DFT results

Pt1 Zn7 (Fm$\bar{3}$m, No. 225), nickel-for-platinum substitution (Ni$_{\mathrm{Pt}}$), 1 of 4 replaced
functional: HSE12
density of states within about 0.4 eV of the Fermi level: 0.186 states/eV per atom

As1 Co1 Fe1 La1 N1 (Cmc2$_1$, No. 36)
functional: PBEsol
formation energy: -0.8 eV/atom

Nb2Pt9Au (P4/mmm), Ta substituting for Nb, 1 in 8
functional: HSE06
remark: doubtful: it includes the strain energy of another functional's geometry
substitution energy: -0.3 eV

Ge2 O5 Sr1 (P$\bar{1}$, No. 2)
functional: r2SCAN
remark: doubtful
hole mass (harmonic mean over directions): 2.772 m_e

MnPd4 (I4/m), (110) surface, 8.6 Å film
functional: HSE06
remark: not the ground state
net magnetic moment: 1.1 μB/atom

TiCrIr6 (P4/mmm), neutral Cr-on-Ti antisite, 32-atom cell, from the pure elements
functional: r2SCAN+rVV10
remark: doubtful: it includes the strain energy of another functional's geometry
formation energy: 2.0 eV

cubic Mo$_4$GaS$_8$, selenium-for-sulfur substitution (Se$_{\mathrm{S}}$) (3-fold site), 12.5% Se substitution
functional: TM
spin polarisation near the Fermi level: -17.76 %
net spin moment of the cell: 0.976 μB
largest spin moment on one atom: 0.219 μB

Zr2Pt4S6AsSe5 (Cm), close pair
functional: HSE06+D3(BJ)
density of states within about 0.4 eV of the Fermi level: 0.126 states/eV per atom

C6 Ca1 (P6$_3$/mmc, No. 194), zirconium-for-calcium substitution (Zr$_{\mathrm{Ca}}$), 1 of 8 replaced
functional: PET-MAD-S 1.6 (machine-learned potential)
substitution energy: 2.3 eV

Ga4 Ir2 Sr3 (C2/m, No. 12), lanthanum-for-strontium substitution (La$_{\mathrm{Sr}}$) (15-fold site), 1 of 12 replaced
functional: optB88-vdW
remark: doubtful: it includes the strain energy of another functional's geometry
substitution energy: -0.4 eV

Mo1 Se8 Ti1 W2 (Pmm2, No. 25), tellurium-for-selenium substitution (Te$_{\mathrm{Se}}$) (next to 1 Ti and 2 W), 1 of 16 replaced
functional: HSE06
remark: doubtful: the average over energy may be far from the value at the Fermi level itself, and can even change the other way
density of states within about 0.4 eV of the Fermi level: 0.204 states/eV per atom

Fe7Rh (Im-3m)
functional: r2SCAN
lattice constant a: 5.800 Å

Mo6 Nb5 Ti1 (Immm, No. 71), (001) surface, 20.3 Å thick layer
functional: vdW-DF3-opt2
density of states within about 0.2 eV of the Fermi level: 0.868 states/eV per atom

ScPd2In2 (P-3m1)
functional: PET-OMAD-S (machine-learned potential)
lowest optical phonon at the zone centre (negative if imaginary): 97.53 cm⁻¹

Ir1 N3 Sr3 (P6$_3$/m, No. 176), (0001) surface, 7.9 Å thick layer
functional: HSE06
density of states within about 0.2 eV of the Fermi level: 0.629 states/eV per atom

S2 Te1 Zn3 (P3m1, No. 156)
functional: PBEsol+U
calculated widest gap near the Fermi level: 0.291 eV
calculated gap between filled and empty levels: 0.291 eV

hexagonal cadmium telluride
functional: r2SCAN
lattice constant a: 4.632 Å
lattice constant c: 7.597 Å
density: 5.647 g/cm³
mean distance to the nearest neighbour: 2.840 Å
shortest distance between two atoms: 2.840 Å
measured: a = 4.57, c = 7.47 Å, density = 5.9 g/cm³ (wurtzite, 300 K)

ScSb3Se6 (P1), neutral Sc-on-Sb antisite (site 3 of 3), 30-atom cell
functional: optB86b-vdW
calculated widest gap near the Fermi level: 0.557 eV
calculated gap between filled and empty levels: 0.557 eV

B3 Ru2 (P6$_3$/mmc, No. 194)
functional: revTPSS
density of states within about 0.4 eV of the Fermi level: 0.209 states/eV per atom

Gd1 I1 S1 (Pmmn, No. 59), 2D slab, thickness of 2 layers
functional: r2SCAN+D3(BJ)
net magnetic moment: 2.3 μB/atom

Al2 Ba1 Zn1 (R$\bar{3}$m, No. 166), (11$\bar{2}$0) surface, 4.3 Å thick layer
functional: AM05
density of states within about 0.2 eV of the Fermi level: 0.763 states/eV per atom

Se8 Sn2 Ti1 Zr1 (P3m1, No. 156), bismuth-for-tin substitution (Bi$_{\mathrm{Sn}}$) (site 2 of 2), 1 of 6 replaced
functional: rVV10
substitution energy: 0.7 eV

Mo1 Pd3 (R$\bar{3}$m, No. 166), (11$\bar{2}$0) surface, 6.9 Å thick layer
functional: MEAM (force field)
surface energy: 2.0 J/m2

Al3 As1 Ga1 P3 (Cm, No. 8), boron-for-gallium substitution (B$_{\mathrm{Ga}}$), 1 of 4 replaced
functional: PBEsol
remark: doubtful: it relaxed to a cell whose proportions differ from the given one's by over 8%
calculated widest gap near the Fermi level: 1.253 eV
calculated gap between filled and empty levels: 1.253 eV

Y3Ag2In (P4/mmm), (101) surface, 10.3 Å film
functional: PBEsol
surface energy: 1.3 J/m2

MgNi2P2 (I4/mmm), (100) surface, 11.5 Å film
functional: OFR2
calculated band gap: 0.0 eV

C4 Hf5 N1 (I4/m, No. 87), (001) surface, 6.9 Å thick layer
functional: optPBE-vdW
remark: doubtful: it includes the strain energy of another functional's geometry
surface energy: 1.9 J/m2

In1 Rh2 Ta2, thin (001)-oriented layer, around 8 Å in thickness, indices relative to the ordered structure's axes, outermost Ta exchanged for Nb
functional: r2SCAN
density of states within about 0.2 eV of the Fermi level: 1.005 states/eV per atom

Ni3 Pt1 (P6$_3$/mmc, No. 194)
functional: r2SCAN+rVV10
net magnetic moment: 0.7 μB/atom
measured: Ni0.75Pt0.25 (alloy): saturation moment per atom = 0.44 μB

Au2 Ba1 S2 Se2 Si1 (P2$_1$2$_1$2, No. 18)
functional: DD-r2SCANH
calculated band gap: 2.0 eV

RuPd8 (I4/mmm)
functional: PET-OMat-S (machine-learned potential)
formation energy: 0.0 eV/atom

Co4 Fe4 Ni1 Pt1 (Amm2, No. 38)
functional: PET-OMat-S (machine-learned potential)
shear modulus (Hill average): 55.28 GPa
Young's modulus (Hill average): 147.2 GPa
Poisson's ratio (Hill average): 0.332
longitudinal speed of sound in a polycrystal: 4.666 km/s
transverse speed of sound in a polycrystal: 2.341 km/s
elastic Debye temperature: 344.0 K